First-principles data

## GdPd3 (Pm-3m)
MACE-MPA-0 (machine-learned potential) results
V/N: 18.1 Å³/atom
measured: volume 16.98 Å³/atom (diffraction)

## ordered Hg0.5Zn0.5Se (P3m1)
PET-OMAD-S (machine-learned potential) results
V/N: 25.4 Å³/atom

## NbAsP (C2/m)
MACE-MPA-0 (machine-learned potential) results
V/N: 17.1 Å³/atom

## zinc-blende ZnS
PET-MAD-S 1.6 (machine-learned potential) results
V/N: 19.6 Å³/atom
measured: volume 19.09 Å³/atom (diffraction)

## Hf2Ge3SiN8 (R-3m)
DFT (PBEsol) results
V/N: 10.8 Å³/atom

## Li2AgPd (Fm-3m)
DFT (LDA) results
V/N: 13.1 Å³/atom

## cubic Nb3Sn
DFT (r2SCAN) results
V/N: 18.6 Å³/atom
measured: volume 18.64 Å³/atom (diffraction)

## Sn3Ge3P5N3 (P-6)
DFT (r2SCAN) results
V/N: 20.4 Å³/atom

## SnGe2SeTe2 (P3m1)
DFT (PBE) results
V/N: 28.2 Å³/atom

## ordered Sn0.5Si0.125Ge0.375O2 (Pmm2)
MACE-MPA-0+D3(BJ) (machine-learned potential) results
V/N: 10.8 Å³/atom

## FeB-type TiSi (Pnma)
PET-OMat-S (machine-learned potential) results
V/N: 14.9 Å³/atom

## ordered In0.8Ga0.2Sb0.6As0.4 (Cm)
SevenNet-0 (machine-learned potential) results
V/N: 32.3 Å³/atom

## HfZr2N3 (Immm)
DFT (PBEsol) results
V/N: 11.6 Å³/atom

## Cu4Al3 (C2/m)
EAM (force field) results
V/N: 12.8 Å³/atom

## Li3In2 (R-3m)
PET-MAD-S 1.6 (machine-learned potential) results
V/N: 18.9 Å³/atom
measured: volume 19.18 Å³/atom (diffraction)

## KHg2 (Imma)
SevenNet-0 (machine-learned potential) results
V/N: 34.4 Å³/atom
measured: volume 30.55 Å³/atom (diffraction)

## 3C-GaP
PET-MAD-S 1.6 (machine-learned potential) results
V/N: 20.2 Å³/atom
measured: volume 20.24 Å³/atom (diffraction)

## SnGe2 (P-3m1)
PET-MAD-S 1.6 (machine-learned potential) results
V/N: 27.2 Å³/atom

## hcp Co
PET-OMat-S (machine-learned potential) results
V/N: 10.8 Å³/atom
measured: volume 11.07 Å³/atom (diffraction)

## HfWO4 (P4/mmm)
PET-OMat-S (machine-learned potential) results
V/N: 10.8 Å³/atom

## Sn4Ge8SeS3Te8 (P3m1)
DFT (PBE) results
V/N: 27.8 Å³/atom

## Fe5NiC2 (C2)
PET-OMat-S (machine-learned potential) results
V/N: 10.0 Å³/atom

## 2H-MoTe2 (P63/mmc)
rev-vdW-DF2 results
V/N: 25.4 Å³/atom
measured: volume 24.96 Å³/atom (diffraction)

## NbW3S4Te4 (R3m)
PBE+D3(BJ) results
V/N: 20.8 Å³/atom

## ordered Si1.5Ge1.5N4 (Pm)
DFT (r2SCAN) results
V/N: 11.3 Å³/atom

## MnTe2 (Pa-3)
PET-OMat-S (machine-learned potential) results
V/N: 21.5 Å³/atom
measured: volume 27.89 Å³/atom (diffraction)

## ordered Cd0.5Zn0.5Te (P3m1)
DFT (PBEsol) results
V/N: 31.0 Å³/atom

## Janus PtSSe
PBE+D3(BJ) results
V/N: 18.4 Å³/atom

## Sb2Te3 (Immm)
MACE-MPA-0 (machine-learned potential) results
V/N: 32.3 Å³/atom
measured: Sb2Te3 (R-3m): volume 31.97 Å³/atom (302 K, diffraction)

## Y4P3S (Pm-3m)
DFT (PBE) results
V/N: 22.3 Å³/atom

## ilmenite-type CdSnO3
DFT (PBE) results
V/N: 13.8 Å³/atom

## Li2HCl (R-3m)
DFT (r2SCAN) results
V/N: 13.2 Å³/atom